Calculated properties

Within DFT (PBEsol), zinc incorporated on the aluminum sublattice in In2AlSb3 (Cmc21) (1/4 substitution) is found to have a length of lattice vector a of 5.910 Å, a lattice parameter b of 6.084 Å, a c lattice constant of 17.06 Å, a ⟨d⟩ from the doped site to its 8 NNs of 3.056 Å and a relative change in volume per atom of -0.574 %.
AlSb (aluminium antimonide) (P42/mnm) was studied in r2SCAN+D3(BJ), where its mean atomic volume equals 30.5 Å^3/atom. Experimentally, AlSb (F-43m) has a volume of 28.86 Å³/atom (diffraction).